First-principles data

antiferroelectric KCN; LDA; mean electronic relative permittivity 2.112; long-wavelength refractive index (mean over directions) 1.453 [experiment: KCN (Fm-3m): refractive index 1.41 (single crystal, at 589 nm, 298 K)]
ScPb₂TaO₆ (Amm2, #38); PBEsol (remark: doubtful: two programs disagree under PBEsol); mean electron effective mass 0.34 electron masses
Mo3Rh2Co (P-6m2), at 2 GPa; PBEsol; density of states within about 0.2 eV of the Fermi level 0.946 states/eV per atom; spin polarisation near the Fermi level -9.26 %; largest spin moment on one atom 0.432 μB
CdPbGeO₄ (Pmc2₁, #26); AM05; density of states within about 0.4 eV of the Fermi level 0.124 states/eV per atom
FrCs₃I₄ (Cmmm, #65); r²SCAN+D3(BJ)-ATM; formation energy -1.94 eV per atom
hexagonal MoP; HSE12s; density of states within about 0.2 eV of the Fermi level 0.307 states/eV per atom; mean Fermi velocity 7.673 10⁵ m/s
Rb₃Cr₃TeS₅ (Cm, #8); PET-OMat-S (machine-learned potential); bulk modulus 47 GPa
CaGa₃Al (I4mm, #107), pressure: 4 GPa; r²SCAN; volume 19.1 Å³ per atom
La₂RuAgC (P4/mmm, #123); vdW-DF2; density of states within about 0.2 eV of the Fermi level 0.589 states/eV per atom; shear modulus (Hill average) 31.52 GPa; Young's modulus (Hill average) 83.62 GPa; elastic constant C11 136.0 GPa; elastic constant C12 36.75 GPa; elastic constant C13 36.61 GPa
Pd₃InSnBi (R3, #146); HSE06; lowest optical phonon at the zone centre (negative if imaginary) 46.38 cm⁻¹
SrLaPSe (R3m), -0.8% biaxial strain in the (0001) plane; vdW-DF2; volume 31.2 Å³ per atom
Ir3NiSi2 (P-4m2); WC; density of states within about 0.4 eV of the Fermi level 0.623 states/eV per atom
RuO₂ (P4₂/mnm, #136), (110) biaxial strain, ε_∥ = +3%, ε_⊥ = 0; PBEsol; resistivity at 300 K 41.1 μΩ cm [experiment: unstrained RuO2 (rutile, P42/mnm): resistivity 35 μΩ cm (300 K)]
AuCuCoSn (P3m1, #156); PBEsol; resistivity times mean free path, ρλ (mean over directions) 12.71 10⁻¹⁶ Ω m²; resistivity times mean free path, ρλ (in the basal plane) 11.74 10⁻¹⁶ Ω m²; resistivity times mean free path, ρλ (along c) 15.25 10⁻¹⁶ Ω m²; Poisson's ratio (Hill average) 0.431; longitudinal speed of sound in a polycrystal 3.604 km/s; transverse speed of sound in a polycrystal 1.254 km/s
KHI₂ (I4/mcm, #140), (001)-plane biaxial strain: +3%; HSE06; theoretical smallest direct gap 4.609 eV; energy relative to the unstrained cell 4.647 meV/atom; mean in-plane stress, positive in tension 0.690 GPa
KGeP (R3m, #160); r²SCAN; hole mass (harmonic mean over directions) 0.410 m_e
LuCoPO (P4/nmm, #129), (001)-plane biaxial strain: +1.5%; LDA (VWN); density of states within about 0.2 eV of the Fermi level 0.443 states/eV per atom; spin polarisation near the Fermi level -10.78 %; largest spin moment on one atom 0.317 μB
In₂WO₆ (P3̄1m, #162); LAK (remark: doubtful); mean electron effective mass 0.90 electron masses
Hg4Se3Te (R3m), +2.4% biaxial strain in the (11-20) plane, other dimensions held; r²SCAN; mean distance to the nearest neighbour 2.735 Å; shortest distance from Te to its first shell of neighbours 2.833 Å; longest distance from Te to its first shell of neighbours 2.894 Å
WO2 (Fm-3m); GAM; density of states within about 0.2 eV of the Fermi level 1.740 states/eV per atom; mean Fermi velocity 1.671 10⁵ m/s
WCo₃Al₂ (P4/mmm, #123), (001)-plane biaxial strain: -1.5%; r²SCAN; volume 11.5 Å³ per atom
Rh₂Ni (Immm, #71); r²SCAN (remark: without LO-TO splitting); highest zone-center phonon frequency 228 cm⁻¹
MgHg₃S₄ (I4̄2m, #121); HSE06; density 6.243 g/cm³; mean distance to the nearest neighbour 2.497 Å; lattice constant a 5.855 Å; lattice constant c 11.71 Å; mean distance from the Mg site to its 4 nearest neighbours 2.458 Å
Ba₃SrZn₂Bi₂Sb₂ (Pm, #6); PET-OMat-S (machine-learned potential); bulk modulus 29 GPa
CdPb5S2Se4 (P1), on the lattice of CdHg5S2Se4; SCAN; theoretical band gap 0.51 eV
CaMg₃Zn (I4mm, #107); PBEsol (remark: doubtful: the cell is unstable against strain in DFT); elastic constant C11 19.54 GPa; elastic constant C12 48.37 GPa; elastic constant C13 31.09 GPa; elastic constant C33 47.51 GPa; elastic constant C44 22.19 GPa
ScZn4Al (F-43m); SevenNet-0 (machine-learned potential); bulk modulus 80 GPa
Sr₃ZnMg₃Si₂ (P6̄2m, #189); r²SCAN; formation energy -0.31 eV per atom
TaV₃C₂N₂ (P3m1, #156); PET-OMAD-S (machine-learned potential); shear modulus (Hill average) 204.7 GPa; Young's modulus (Hill average) 502.6 GPa; elastic constant C11 523.6 GPa; elastic constant C12 128.8 GPa; elastic constant C13 211.6 GPa; elastic constant C33 656.4 GPa
In₂O₃ (Pbcn, #60), (001) biaxial strain, ε_∥ = +4.5%, ε_⊥ = 0; r²SCAN (remark: without LO-TO splitting); highest zone-center phonon frequency 566 cm⁻¹ [experiment: In2O3 (Ia-3): highest zone-centre phonon 636 cm⁻¹ (at 10 K, by Raman spectroscopy, on a single crystal)]
ScZrIn (P6₃/mmc, #194); PBEsol (remark: without LO-TO splitting); highest zone-center phonon frequency 230 cm⁻¹
Be₂PN₃ (Cmc2₁, #36); LDA; hole mass (harmonic mean over directions) 0.967 m_e